[r2SCAN meta-GGA] Co2CuO4 (space group I41/amd): E_f = -1.19 eV per atom
[r2SCAN meta-GGA] MnThSiO (space group P4/nmm): E_f = -1.89 eV per atom
[r2SCAN meta-GGA] MnPrSiH (space group P4/nmm): mass density = 5.62 g/cc, decomposition energy (negative if stable) = -26 meV/atom, electronic density of states at the Fermi level N(E_F) = 0.02 per eV per atom
[r2SCAN meta-GGA] LiCl (space group F-43m), partner: Li(001): r²SCAN adhesion energy per unit area on lithium (001) = 0.17 J/m2, wetting ratio W_ad/2γ with Li(001) (r²SCAN) = 0.19, specific interfacial energy in contact with lithium (001) using the r2SCAN functional = 0.56 J/m2
[r2SCAN meta-GGA] MnP (space group Fm-3m): E_f = -0.46 eV per atom [expt.: MnP (Pnma): formation enthalpy = -27 kcal/mol, or -0.585 eV/atom (298 K)]
[HSE06 hybrid DFT] Ba8Sb4H2O (space group I4/mmm): calculated E_g (direct) = 1.14 eV
[r2SCAN meta-GGA] Mn3SiH (space group P4mm): mean atomic volume = 10.1 Å3/atom
[r²SCAN+rVV10] MnLaAsO (space group Cmcm): mean atomic volume = 18.5 Å3/atom
[r2SCAN meta-GGA] CrO (space group P4/mmm): mean atomic volume = 12.2 Å3/atom
[HSE06 hybrid DFT] ZnYPO (space group R-3m): calculated bandgap = 2.05 eV
[r²SCAN+U] FeF3 (space group R32): mass density = 3.77 g/cc, decomposition energy (negative if stable) = 65 meV/atom [expt.: FeF3 (hexagonal): density = 3.52 g/cm³]
[r2SCAN meta-GGA] Ni4ScB (space group P-6m2): magnetic moment per atom = 0.00 Bohr magnetons per atom
[PBE+U] wurtzite MnO: maximum local magnetic moment = 4.06 Bohr magnetons, net magnetization = 0.00 T, E(lowest non-FM order) − E(FM) = -114 meV per magnetic atom [expt.: MnO (rhombohedrally distorted rocksalt, antiferromagnetic, Fm-3m): ordered moment = 4.55 μB (for Mn, 7.7 K, neutron powder diffraction)]
[r2SCAN meta-GGA] Ni3CuO4 (space group P4/nmm): mean atomic volume = 9.2 Å3/atom
[r2SCAN meta-GGA] Fe4Pb2Ba3O11 (space group I4/mmm): E_f = -2.03 eV per atom
[r2SCAN meta-GGA] ThLi2O3 (space group C2/c): theoretical Li capacity of the first oxidation plateau = 91 mAh/g, specific capacity for the first step of reduction by lithium = 365 mAh/g
[r2SCAN meta-GGA] Heusler Ni2MnSn (space group Fm-3m): maximum local magnetic moment = 3.84 Bohr magnetons, net magnetization = 0.95 T, magnitude of the spin polarisation of the Fermi-level density of states = 22 %, E(lowest non-FM order) − E(FM) = 83 meV per magnetic atom [expt.: saturation magnetisation = 0.754 T (full Heusler, approximate value)]
[r2SCAN meta-GGA] LaMnSiF (space group P4/nbm): lattice mismatch strain on Fe(001) (best symmetry-preserving match) = 1.6 %, smallest commensurate supercell area on Fe(001) with at most 2% strain = 33 Å², misfit strain for the best simple symmetry-preserving match to Fe(001) = 1.6 %, misfit strain for the best simple lattice match to Fe(001) = 1.6 %
[r2SCAN meta-GGA] AlBeMn2 (space group Fm-3m): calculated bandgap = 0.00 eV
[r2SCAN meta-GGA] GaMn2NaO4 (space group Pc): mass density = 4.24 g/cc, decomposition energy (negative if stable) = 28 meV/atom, cohesion energy = 4.67 eV per atom
[r²SCAN+U+rVV10] MnCs2Cl5 (space group P4/mmm): mass density = 3.20 g/cc, decomposition energy (negative if stable) = 4 meV/atom
[r2SCAN meta-GGA] V2SiO4 (space group Fd-3m): E_f = -2.62 eV per atom
[r²SCAN+U] Ni4DyB (space group P6/mmm): energy of the trivalent state relative to the divalent state = -2.36 eV per ion, volumetric shrinkage −ΔV/V on valence change from 2+ to 3+ = 2.8 %
[r2SCAN meta-GGA] Co3Be4S7 (space group I-4m2): mean atomic volume = 15.8 Å3/atom
[r²SCAN+U] K3Mn2Cl7 (space group I4/mmm): mass density = 2.46 g/cc, decomposition energy (negative if stable) = 14 meV/atom [expt.: density = 2.45 g/cm³ (K3Mn2Cl7 type, tetragonal, pycnometry)]
[r2SCAN meta-GGA] α-MnAs (space group P63/mmc): maximum local magnetic moment = 3.73 Bohr magnetons, net magnetization = 1.23 T, magnitude of the spin polarisation of the Fermi-level density of states = 7 %, E(lowest non-FM order) − E(FM) = 75 meV per magnetic atom [expt.: ordered moment = 3.5 μB (NiAs type, powder, for Mn, 130 K, magnetic form factor extrapolated to zero scattering vector, neutron diffraction), saturation magnetisation = 1.09 T (extrapolated to 0 K)]
[r2SCAN meta-GGA] BaSrAlO5B (space group P4bm): lattice mismatch strain on Si(001) (best symmetry-preserving match) = 1.8 %, smallest commensurate supercell area on Si(001) with at most 2% strain = 30 Å², misfit strain for the best simple symmetry-preserving match to Si(001) = 1.8 %, misfit strain for the best simple lattice match to Si(001) = 1.8 %
[r2SCAN meta-GGA] SrTcO3 (space group Pm-3m): E_f = -2.42 eV per atom
[r2SCAN meta-GGA] LaCoO4B (space group Pm): E_f = -2.56 eV per atom
[PBEsol+DMFT at 600 K with a fixed double counting, paramagnetic] Co3Si (space group P63/mmc), double counting: fixed, kelvin: 600: E_g (DMFT, paramagnetic) = 0.0 eV, DMFT mass enhancement = 1.7, electronic specific heat coefficient γ per formula unit from dynamical mean-field theory = 22.9 mJ/(mol K²), largest screened local moment along one axis from paramagnetic DMFT = 0.4 Bohr magnetons, largest equal-time local moment along one axis in DMFT = 1.47 Bohr magnetons [expt.: Co3Si (phase not stated): band gap = 0 eV (metallic, no gap)]
[r²SCAN+U] tetragonal MnLiO2 (space group I41/amd): lattice mismatch strain on Fe(001) (best symmetry-preserving match) = 1.4 %
[HSE06 hybrid DFT] Ba2AlF7 (space group P42/m): calculated E_g (direct) = 8.64 eV